First-principles data

When Y6Ge3Se2S (C2/m) is calculated with PET-OMAD-S (machine-learned potential), the mean atomic volume is 24 Å³/atom.

We ran LDA on Sn3Ge2C (I-4m2) (+1% uniaxial strain along [001]) and found that its mean atomic volume is 24 Å³/atom.

When NbMoAg2Al4 (P-4m2, No. 115) is calculated with MS-PBEl, the mean atomic volume is 16 Å³/atom.

When MgPd2Sn (Fm-3m, No. 225) is calculated with LAK, the mean atomic volume is 18 Å³/atom.

We ran PBEsol on CaAg2In (Fm-3m, No. 225) (at 4.5 gigapascals) and found that its mean atomic volume is 20 Å³/atom.

We ran r2SCAN on TaNb5As2P4 (P1) and found that its mean atomic volume is 16 Å³/atom.

When 1T-HfSe2 (P-3m1) (-0.75% biaxial strain in the (0001) plane) is calculated with r2SCAN+D3(BJ), the mean atomic volume is 25 Å³/atom.

We ran r2SCAN+SOC on Ba2AuIn3 (Cm, No. 8) (at 4 gigapascals) and found that its mean atomic volume is 28 Å³/atom.

We ran PBEsol on rock salt NaCl (Fm-3m, No. 225) (+0.8% (110) biaxial strain) and found that its mean atomic volume is 22 Å³/atom. In experiments on unstrained NaCl (Fm-3m), the volume is 22.43 Å³/atom (diffraction).

When LaRu2Si2N (I4/mmm, No. 139) is calculated with vdW-DF3-opt1, the mean atomic volume is 16 Å³/atom.

When Na2SrGeI6 (R3) is calculated with PBEsol, the mean atomic volume is 38 Å³/atom.

When ordered In0.2Ga0.8Sb0.6As0.4 (R3m, No. 160) is calculated with LDA, the mean atomic volume is 27 Å³/atom.

When YbCd2Sb2 (P-3m1, No. 164) is calculated with r2SCAN, the mean atomic volume is 28 Å³/atom.

When ordered Hf0.5Zr1.5Cu (P4mm, No. 99) is calculated with PBEsol, the mean atomic volume is 19 Å³/atom.

We ran optB88-vdW on Ti4Co7Ni (P2/m, No. 10) and found that its mean atomic volume is 12 Å³/atom.

When Ca4AsSeSCl (I-4m2) (+1% uniaxial strain along [100]) is calculated with PET-MAD-S 1.6 (machine-learned potential), the mean atomic volume is 25 Å³/atom.

We ran PBEsol on LaYO4 (P1, No. 1) and found that its mean atomic volume is 14 Å³/atom.

When Hf3Te2 (I4/mmm, No. 139) (+3% uniaxial strain parallel to [100]) is calculated with rev-vdW-DF2, the mean atomic volume is 26 Å³/atom.

When Cu3Ge (I4/mmm, No. 139) is calculated with PET-OMat-S (machine-learned potential), the mean atomic volume is 13 Å³/atom.

We ran MACE-MPA-0 (machine-learned potential) on CsRbThGeS4 (P2/m, No. 10) and found that its mean atomic volume is 30 Å³/atom.

When LaPtSi (I41md) (-0.5% biaxial strain in the (001) plane) is calculated with LDA, the mean atomic volume is 21 Å³/atom.

When LaNaOSe (P4/nmm, No. 129) is calculated with vdW-DF-C09, the mean atomic volume is 21 Å³/atom.

We ran PBEsol+D3(BJ) on NaBeAs (P-6m2, No. 187) and found that its mean atomic volume is 18 Å³/atom. In experiments on NaBeAs (P63/mmc), the volume is 18.85 Å³/atom (diffraction).

When CaMgS2 (Cmcm, No. 63) is calculated with TM, the mean atomic volume is 22 Å³/atom.

When Ta2Se5 (C2/m, No. 12) is calculated with MACE-MPA-0 (machine-learned potential) (remark: doubtful: it relaxed to a cell whose proportions differ from the given one's by over 8%), the mean atomic volume is 36 Å³/atom.

When delafossite PdCoO2 (-1.6% (10-10) biaxial strain) is calculated with HSEsol+SOC, the mean atomic volume is 10 Å³/atom.

When NbP2 (C2/m, No. 12) is calculated with LDA, the mean atomic volume is 15 Å³/atom.

We ran PBEsol on Hf3NbN3 (R3m, No. 160) and found that its mean atomic volume is 13 Å³/atom.

We ran revTPSS on MgZrZn2 (Fm-3m) and found that its mean atomic volume is 17 Å³/atom.

We ran HSE06 on ordered Sn0.25Ge0.75 (R-3m, No. 166) (+3% uniaxial strain parallel to [11-20]) and found that its mean atomic volume is 26 Å³/atom.

We ran r2SCAN+D3(BJ) on ordered Hg0.6Zn0.4Te (I-4m2, No. 119) (-1.2% uniaxial strain parallel to [001]) and found that its mean atomic volume is 32 Å³/atom.

We ran PBEsol on Ca3S2Te (P-3m1, No. 164) and found that its mean atomic volume is 25 Å³/atom.